Computed values

In the lab, Mg0.5Zn0.5O (alloy, P63mc) shows a band gap of 4.5 eV (film). Calculations on a (110)-oriented ordered Mg₀.₅Zn₀.₅O surface in P4/mmm (film thickness 6.4 Å) with HSE06@PBE yield a calculated smallest direct gap of 4.223 eV. With HSE06@PBE, we obtain for the (010) surface of GeSiN2O in Cc (11.4 Å film) a calculated smallest direct gap of 3.758 eV. Calculations on an atomically thin sheet of ordered Sb₂Se₁.₅Te₁.₅ in Cm (layer count 2) with DFT (LDA) yield a calculated smallest direct gap of 0.329 eV. As measured, bulk GeO2 (hexagonal, quartz type, P3121) has a band gap of 6.6 eV. With HSE06@PBE, we obtain for a (0001)-oriented quartz-type GeO₂ surface (film thickness 7.6 Å) a calculated smallest direct gap of 4.595 eV.